Simulation summary

At the the Hubbard-I limit (on PBEsol, with multiplets scaled to measurement) level, SmMgAl4 intermetallic (space group F-43m) shows a f-ion oxidation state (Hubbard-I) of 3 and an energy to transfer an electron from the valence band to the f shell (Hubbard-I) of 1.1 eV.